{"formula": "Sr₂FeAl₃O₈", "sg": "P2₁", "xc": "DFT (r2SCAN)", "site magnetic moment (max.) [μ_B]": 3.67, "volume magnetization μ0M [T]": 0.00, "ferromagnetic stabilization energy relative to the lowest competing magnetic order [meV per magnetic atom]": -1}
{"formula": "Magnéli phase Ti₅O₉", "xc": "hybrid DFT (HSE06)", "site magnetic moment (max.) [μ_B]": 0.65, "volume magnetization μ0M [T]": 0.00, "ferromagnetic stabilization energy relative to the lowest competing magnetic order [meV per magnetic atom]": -3}
{"formula": "ilmenite-type MnGeO3", "sg": "R-3", "xc": "hybrid DFT (HSE06)", "site magnetic moment (max.) [μ_B]": 4.16, "volume magnetization μ0M [T]": 0.00, "ferromagnetic stabilization energy relative to the lowest competing magnetic order [meV per magnetic atom]": -50, "experiment": "ordered moment 4.6 μB (for Mn, 4.2 K, time-of-flight neutron powder diffraction)"}
{"formula": "Mn23C6", "sg": "Fm-3m", "xc": "DFT (r2SCAN)", "remark": "the magnetic order is undecided", "site magnetic moment (max.) [μ_B]": 3.55, "volume magnetization μ0M [T]": 0.33, "magnitude of the spin polarization at the Fermi level [%]": 20}
{"formula": "HfFeAl", "sg": "Amm2", "xc": "DFT (r2SCAN)", "remark": "the magnetic order is undecided", "site magnetic moment (max.) [μ_B]": 2.42, "volume magnetization μ0M [T]": 0.00, "magnitude of the spin polarization at the Fermi level [%]": 0.00, "ferromagnetic stabilization energy relative to the lowest competing magnetic order [meV per magnetic atom]": -8}
{"formula": "Sc₂HfN₂", "sg": "R-3m", "xc": "DFT (r2SCAN)", "site magnetic moment (max.) [μ_B]": 0.15, "volume magnetization μ0M [T]": 0.00, "magnitude of the spin polarization at the Fermi level [%]": 0.00, "ferromagnetic stabilization energy relative to the lowest competing magnetic order [meV per magnetic atom]": -24.6}
{"formula": "Ta₆Fe₁₆Ge₇", "sg": "Fm-3m", "xc": "DFT (r2SCAN)", "site magnetic moment (max.) [μ_B]": 2.51, "volume magnetization μ0M [T]": 0.00, "magnitude of the spin polarization at the Fermi level [%]": 0.00, "ferromagnetic stabilization energy relative to the lowest competing magnetic order [meV per magnetic atom]": -41}
{"formula": "hexagonal BaCoO₃", "xc": "DFT (r2SCAN)", "remark": "the magnetic order is undecided", "site magnetic moment (max.) [μ_B]": 0.77, "volume magnetization μ0M [T]": 0.18, "magnitude of the spin polarization at the Fermi level [%]": 100, "ferromagnetic stabilization energy relative to the lowest competing magnetic order [meV per magnetic atom]": 2, "experiment": "ordered moment 0.53 μB (for Co, by neutron diffraction, on a powder)"}
{"formula": "Ba2CoO4", "sg": "Pnma", "xc": "DFT (r2SCAN)", "site magnetic moment (max.) [μ_B]": 2.90, "volume magnetization μ0M [T]": 0.00, "ferromagnetic stabilization energy relative to the lowest competing magnetic order [meV per magnetic atom]": -19, "experiment": "Ba2CoO4 (monoclinic, P21/c): ordered moment 2.69 μB (single crystal, for Co, 5 K, single-crystal neutron diffraction)"}
{"formula": "MnIrO₄", "sg": "I4₁md", "xc": "DFT (r2SCAN)", "site magnetic moment (max.) [μ_B]": 2.43, "volume magnetization μ0M [T]": 0.00, "ferromagnetic stabilization energy relative to the lowest competing magnetic order [meV per magnetic atom]": -30}
{"formula": "Fe₄Al₃Ge", "sg": "Pmmm", "xc": "DFT (r2SCAN)", "site magnetic moment (max.) [μ_B]": 2.50, "volume magnetization μ0M [T]": 0.00, "magnitude of the spin polarization at the Fermi level [%]": 0.00, "ferromagnetic stabilization energy relative to the lowest competing magnetic order [meV per magnetic atom]": -84}
{"formula": "Fe15Pd", "sg": "Pm-3m", "xc": "DFT (r2SCAN)", "site magnetic moment (max.) [μ_B]": 2.88, "volume magnetization μ0M [T]": 2.48, "magnitude of the spin polarization at the Fermi level [%]": 65, "ferromagnetic stabilization energy relative to the lowest competing magnetic order [meV per magnetic atom]": 166}